DFT results

TM run on TiZr2HfTe8 [P2/m, monoclinic], 4 GPa finished: N(E) within ~0.4 eV of EF = 0.361 states/eV per atom
PBEsol run on Ni5Ag3 [Cmmm] finished: magnetic moment = 0.26 Bohr magnetons per atom
rVV10 run on MnGe2 [I4/mcm, tetragonal] finished: theoretical E_gap = 0.00 eV
PBEsol run on NiIrPtSi3 [Pm, monoclinic] finished: E_f = -0.62 eV/atom
revTPSS run on MgLa2CrO6 [R-3] finished: magnetic moment = 0.20 Bohr magnetons per atom
PET-MAD-S 1.6+D3(BJ) (machine-learned potential) run on MgSrBa2S4 [P2/m, monoclinic] finished: bulk modulus B0 = 54 GPa
r2SCAN run on Sn2MgSrSe4 [Cmmm, orthorhombic], biaxial ε∥ = +1.5%, (100) plane finished: first-shell Sn bond distance (max.) = 3.025 angstrom, strain along the (100) plane normal = -1.063 %
rev-vdW-DF2 run on Cu2RuO5 [I4mm, tetragonal], biaxial ε∥ = -1.6%, (001) plane finished: volume = 16.5 Å^3/atom
r²SCANh run on orthorhombic-I zirconium dioxide [Pbca, orthorhombic], biaxial ε∥ = -0.8%, (001) plane finished: theoretical minimum vertical band gap = 5.300 eV [observed: unstrained ZrO2 (monoclinic, P21/c): smallest direct gap = 5.3 eV (electron energy loss spectroscopy)]
PBEsol run on W5Ti4 [I4/mmm, tetragonal] finished: theoretical E_gap = 0.00 eV
HSE06 run on Ba2ZrTiO6 [P4/mmm] finished: strong-absorption onset (α = 10 μm⁻¹) = 4.373 eV, reflectivity at 589 nm = 14.34 %, 589 nm refractive index = 2.219, k (589 nm) = 0.000, 193 nm refractive index = 2.210, k (193 nm) = 0.562
r2SCAN run on Al5Cu2Ni2Pt [P4mm, tetragonal] finished: N(E) within ~0.2 eV of EF = 0.291 states/eV per atom, Hill-averaged shear modulus GH = 55.45 GPa, Hill-averaged Young's modulus = 149.3 GPa, second-order elastic constant C11 = 202.7 GPa, second-order elastic constant C12 = 125.7 GPa, second-order elastic constant C13 = 156.3 GPa
LDA run on Ag4TiSc [P4/mmm, tetragonal] finished: N(E) within ~0.2 eV of EF = 0.536 states/eV per atom, spin polarization near the Fermi level = 14.05 %, highest spin moment of any atom = 0.334 μB
r2SCAN run on CeAuOS [Cmme] (remark: doubtful: the gap is so narrow that the bands may be crossed or inverted) finished: theoretical E_gap = 0.14 eV
vdW-DF-C09 run on Zn2Cd2SSe3 [P3m1, trigonal] finished: electron band mass = 0.09 m0
BEEF-vdW run on niobium arsenide (NbAs) [I4_1md, tetragonal], -2.25% [110] uniaxial strain, lateral dimensions fixed finished: strain energy Es = 11.17 meV/atom, σ (uniaxial, tension positive) = -8.947 GPa